Simulation summary

Formula & Space group & experiment & Method & Result \\
\hline
Co8Pt3 & C2/m, #12 & - & the RPA on formation and cohesion (on r2SCAN's orbitals) & RPA cohesive energy 4.71 eV atom⁻¹ \\
stannite-type copper cadmium tin sulfide & - & - & the RPA on formation and cohesion (on r2SCAN's orbitals) & RPA cohesive energy 3.26 eV atom⁻¹ \\
Na2Pb2Ge2O7 & P-3 & - & the RPA on formation and cohesion (on r2SCAN's orbitals) & RPA cohesive energy 4.30 eV atom⁻¹; formation energy in the random phase approximation -1.77 eV atom⁻¹ \\
Ca2ScTaO6 & P2_1/c, #14 & - & the RPA on formation and cohesion (on r2SCAN's orbitals) & RPA cohesive energy 6.47 eV atom⁻¹; formation energy in the random phase approximation -3.49 eV atom⁻¹ \\
Ti3WC4 & R-3m, #166 & - & the RPA on formation and cohesion (on r2SCAN's orbitals) & RPA cohesive energy 7.05 eV atom⁻¹ \\
ScTi3N4 & Cmmm, #65 & - & the RPA on formation and cohesion (on r2SCAN's orbitals) & RPA cohesive energy 6.44 eV atom⁻¹ \\
tetragonal perovskite strontium hafnate & - & SrHfO3 (Pnma): formation enthalpy = -3.6969 eV/atom (298 K) & the RPA on formation and cohesion (on r2SCAN's orbitals) & RPA cohesive energy 6.71 eV atom⁻¹; formation energy in the random phase approximation -3.66 eV atom⁻¹ \\
ScNi4Au & F-43m & - & the RPA on formation and cohesion (on r2SCAN's orbitals) & RPA cohesive energy 4.43 eV atom⁻¹; formation energy in the random phase approximation -0.389 eV atom⁻¹ \\
D023 HfAl3 & I4/mmm & formation enthalpy = -0.384 eV per atom (give or take 0.021, at 300 K, by direct drop calorimetry) & the RPA on formation and cohesion (on r2SCAN's orbitals) & RPA cohesive energy 4.41 eV atom⁻¹; formation energy in the random phase approximation -0.40 eV atom⁻¹ \\
Al5As3Se3 & Pmm2 & - & the RPA on formation and cohesion (on r2SCAN's orbitals) & RPA cohesive energy 3.73 eV atom⁻¹; formation energy in the random phase approximation -0.85 eV atom⁻¹ \\
Sc5SbTe5 & C2/m, #12 & - & the RPA on formation and cohesion (on r2SCAN's orbitals) & RPA cohesive energy 4.35 eV atom⁻¹; formation energy in the random phase approximation -1.30 eV atom⁻¹ \\
antimony monoiodide & C2/m, #12 & - & the RPA on formation and cohesion (on r2SCAN's orbitals) & RPA cohesive energy 2.15 eV atom⁻¹; formation energy in the random phase approximation -0.196 eV atom⁻¹ \\